DFT results

B1 MgS, at 10 GPa | PET-MAD-S 1.6 (machine-learned potential) | average volume per atom: 15.9 Å³/atom; vs measured: MgS (Fm-3m) at ambient pressure: volume 17.61 Å³/atom (diffraction)
rock salt HfC | PET-OMAD-S (machine-learned potential) | average volume per atom: 12.2 Å³/atom
rhombohedral TiBaO3, at 2.5 GPa | PW91 | average volume per atom: 13.1 Å³/atom; vs measured: TiBaO3 (R3m) at ambient pressure: volume 12.84 Å³/atom (diffraction)
antifluorite Na2O | optB88-vdW | average volume per atom: 14.1 Å³/atom; vs measured: volume 14.25 Å³/atom (diffraction)
rock salt SnTe | PET-OMAD-S (machine-learned potential) | average volume per atom: 31.0 Å³/atom; vs measured: volume 31.11 Å³/atom (diffraction)
Hf2Au in I4/mmm | r²SCAN | average volume per atom: 20.3 Å³/atom; vs measured: volume 20.19 Å³/atom (diffraction)
AlSc2N3 in P3m1, no. 156 | MACE-MPA-0 (machine-learned potential) | average volume per atom: 13.3 Å³/atom
Mg3BPb in Pm-3m, no. 221 | LDA | average volume per atom: 19.2 Å³/atom